Calculated properties

Crystal  Symmetry  System  measured  Functional  Remark  Result
SrAl2TiO6  P4/mmm  -  -  PBEsol  -  theoretical bandgap energy 0.39 eV
omega-phase Ti  -  -  bulk modulus = 111 GPa (polycrystal, resonant ultrasound)  PET-OMat-S (machine-learned potential)  -  bulk modulus B0 106 GPa
VNbS4  -  nanosheet, -1% uniaxial strain along the shortest lattice vector  -  PBE  -  resulting in-plane strain in the transverse direction 0.334 %
Si2N2O  Cmc21  +2% uniaxial deformation along [100]  unstrained Si2N2O (Cmc21): volume = 11.81 Å³/atom (diffraction)  PBE  -  average volume per atom 12.3 A^3/atom
Ga3Al2BN6  P3m1  in the unit cell of Sc3Al2BN6  -  PBE  -  hole eff. mass (directional harmonic avg.) 0.462 m_0
MoTaC2  P-3m1  -  -  PBE  -  density of states within about 0.2 eV of the Fermi energy 0.584 states/eV per atom; Fermi-surface average of vF 3.829 10⁵ m/s
TlGaPAs  P3m1  -  -  PBE+D3(BJ)  doubtful  density of states within about 0.2 eV of the Fermi energy 0.037 states/eV per atom
RhCo2Al6  P4/mmm  at 4 GPa  -  PBE  -  theoretical bandgap energy 0.00 eV
AlBN2  Pmm2  at 2 GPa  -  LDA  -  average volume per atom 10.5 A^3/atom
TaSnPtS6  P3m1  -  -  rev-vdW-DF2  -  lattice constant a 3.537 Å; cell parameter along the c axis 16.93 Å; theoretical density 6.219 g cm⁻³; mean NN distance 2.486 Å; minimum distance from Pt to its nearest neighbors 2.393 Å; maximum first-shell Pt–neighbour separation r_max 2.394 Å
InGa5Sc2N8  P-42m  -1% uniaxial deformation along [001]  -  PBEsol  -  theoretical minimum direct energy gap 2.077 eV
NbMoN2  P-3m1  -1.5% biaxial strain in the (0001) plane  -  PBEsol  -  average volume per atom 9.9 A^3/atom